beta-Sn
functional: GFN1-xTB (tight binding)
remark: without LO-TO splitting
highest phonon wavenumber at q = 0 (without LO–TO splitting): 207 cm-1
experimental value: highest zone-centre phonon 132.5 cm⁻¹ (β-Sn, Γ5 mode, neutron scattering)

MoZr₃N₄ (P6̄m2)
functional: DFT (PBEsol)
D(E) averaged from about 0.2 eV below to about 0.2 eV above EF: 0.555 states/eV per atom
Voigt–Reuss–Hill shear modulus: 113.6 GPa
VRH-averaged elastic modulus E: 300.5 GPa
elastic tensor component C11: 439.3 GPa
elastic tensor component C12: 208.6 GPa
elastic tensor component C13: 184.8 GPa

Ti₃Ru₂Al (P4/mmm)
functional: PET-OMat-S (machine-learned potential)
Voigt–Reuss–Hill shear modulus: 69.79 GPa
VRH-averaged elastic modulus E: 183.3 GPa
elastic tensor component C11: 258.2 GPa
elastic tensor component C12: 126.8 GPa
elastic tensor component C13: 129.8 GPa
elastic tensor component C33: 196.2 GPa

TiNbCu2 (Pmmm)
functional: r2SCAN meta-GGA
Voigt-Reuss-Hill Poisson ratio ν_VRH: 0.366
vL (polycrystal): 5.264 km s⁻¹
speed of sound (shear waves, polycrystal): 2.422 km s⁻¹
θD^el: 334.2 K

antifluorite K₂Se (Fm3̄m), with the lattice vectors of K₂S
functional: HSE06@PBE
calculated band gap: 3.3 eV

full-Heusler LiIrGa₂, 9 GPa
functional: DFT (PBEsol)
bulk modulus: 183 GPa

LaIn2 (P63/mmc)
functional: r2SCAN meta-GGA
remark: doubtful
mean atomic volume: 28 Å^3/atom

WSiC₂ (P4̄m2), with the lattice vectors of TiSiC₂
functional: vdW-DF-cx
D(E) averaged from about 0.2 eV below to about 0.2 eV above EF: 0.467 states/eV per atom

chalcopyrite AgAlTe₂
functional: PET-OMAD-S (machine-learned potential)
remark: without LO-TO splitting
highest phonon wavenumber at q = 0 (without LO–TO splitting): 309 cm-1

fcc Ca (Fm3̄m), 0.5 GPa
functional: DFT (PBEsol)
mean atomic volume: 39 Å^3/atom
experimental value: Ca (Fm-3m) at ambient pressure: volume 43.34 Å³/atom (diffraction)

TiNbCAs (P4/mmm)
functional: r²SCAN+D3(BJ)
formation energy from the elements: -0.3 eV/atom

PbAs₂O₆ (P3̄1m), with the lattice vectors of HgAs₂O₆
functional: DFT-LDA
calculated band gap: 1.7 eV

D022 TaAl₃
functional: r2SCAN meta-GGA
mean atomic volume: 16 Å^3/atom
experimental value: volume 15.75 Å³/atom (293 K, diffraction)

AgCuAl (F4̄3m)
functional: PET-OMat-S (machine-learned potential)
Voigt–Reuss–Hill shear modulus: 5.70 GPa
VRH-averaged elastic modulus E: 16.74 GPa
elastic tensor component C11: 94.02 GPa
elastic tensor component C12: 82.03 GPa
elastic tensor component C44: 5.52 GPa
Voigt-Reuss-Hill Poisson ratio ν_VRH: 0.468

δ-HfN, 5 GPa
functional: PET-OMat-S (machine-learned potential)
mean atomic volume: 11 Å^3/atom
experimental value: HfN (Fm-3m) at ambient pressure: volume 11.53 Å³/atom (diffraction)

zinc-blende InP (F-43m), +2.4% uniaxial strain along [111]
functional: PBE+D3(BJ)
directional harmonic mean hole mass ⟨1/mh*⟩⁻¹: 0.107 m0
experimental value: unstrained InP (F-43m): hole mass 0.56 m_e (300 K)

L12 TiPd3 (Pm-3m), +0.8% uniaxial strain along [001]
functional: DFT (PBEsol)
(ρλ)_c: 31.56 10⁻¹⁶ Ω m²
total energy per atom referenced to zero strain: 0.530 meV atom⁻¹
σ_uniaxial (tensile > 0): 1.517 GPa

hcp Cd, 3 GPa
functional: r2SCAN meta-GGA
D(E) averaged from about 0.2 eV below to about 0.2 eV above EF: 0.241 states/eV per atom

BaGe (Cmcm), with the lattice vectors of BaSi
functional: DFT (PBE)
remark: doubtful
mean Fermi velocity ⟨vF⟩: 3.220 10⁵ m/s

hexagonal MoP
functional: DFT (PBEsol)
elastic tensor component C13: 166.7 GPa
elastic tensor component C33: 518.2 GPa
elastic tensor component C44: 183.6 GPa
Voigt-Reuss-Hill Poisson ratio ν_VRH: 0.246
vL (polycrystal): 7.620 km s⁻¹
speed of sound (shear waves, polycrystal): 4.425 km s⁻¹

antifluorite Li₂Te (Fm3̄m)
functional: PBEsol+D3
directional harmonic mean hole mass ⟨1/mh*⟩⁻¹: 0.451 m0

lithium niobite (LiNbO₂)
functional: DFT (PBEsol)
a-axis length: 2.891 Å
c-axis lattice parameter: 10.39 Å
density: 5.821 g/cm³
average nearest-neighbour interatomic distance: 2.110 Å
experimental value: a = 2.906, c = 10.447 Å (hexagonal, X-ray powder diffraction)

NaCl-type CaSe
functional: DFT-LDA
bulk modulus: 58 GPa
experimental value: bulk modulus 51 GPa (equation of state)

L21 HfNi₂Ga
functional: PET-OMAD-S (machine-learned potential)
bulk modulus: 162 GPa

InN
functional: TPSS
mean atomic volume: 16 Å^3/atom
experimental value: volume 15.39 Å³/atom (diffraction)

ZnCu (Pmma)
functional: SevenNet-0 (machine-learned potential)
mean atomic volume: 13 Å^3/atom
experimental value: ZnCu (Pm-3m): volume 12.77 Å³/atom (diffraction)

hexagonal NiSe
functional: DFT (PBE)
mean atomic volume: 15 Å^3/atom
experimental value: volume 15.55 Å³/atom (diffraction)

ZnSe
functional: MS2
directional harmonic mean hole mass ⟨1/mh*⟩⁻¹: 0.267 m0
experimental value: hole mass 0.6 m_e (zincblende)

Ru
functional: EAM (force field)
lowest ω_opt(Γ) (< 0 if imaginary): 159.5 cm-1

Cd₃STe₂ (I4̄m2)
functional: PBEsol+D3
formation energy from the elements: -0.4 eV/atom

CaMg₂As₂ (P3̄m1)
functional: r2SCAN meta-GGA
directional harmonic mean hole mass ⟨1/mh*⟩⁻¹: 0.285 m0

δ′-LiAl₃
functional: DFT (PBE)
elastic tensor component C44: 39.38 GPa
Voigt-Reuss-Hill Poisson ratio ν_VRH: 0.235
vL (polycrystal): 7.300 km s⁻¹
speed of sound (shear waves, polycrystal): 4.295 km s⁻¹
θD^el: 558.9 K